According to r2SCAN+U, NiFe2O4 in P4122 (temperature: 300) (remark: without scattering by spins) has a maximum directional κL at room temperature from the r2SCAN+U phonon Boltzmann transport equation of 27.29 W/(m K), a r2SCAN+U BTE mean phonon thermal conductivity at room temperature neglecting phonon-isotope scattering of 27.09 W/(m K), a κL along a at room temperature (BTE, r2SCAN+U) of 26.64 W/(m K), a b-axis lattice thermal conductivity κl at room temperature from Boltzmann transport theory at the r²SCAN+U level of 26.64 W/(m K) and a c-axis lattice thermal conductivity at room temperature from the Boltzmann transport equation with r2SCAN+U of 27.29 W/(m K). When NiFe2O4 (Fd-3m) is measured, the thermal conductivity is 12.3 W/(m K) (polycrystal, 93.3% dense, 300 K, laser flash diffusivity).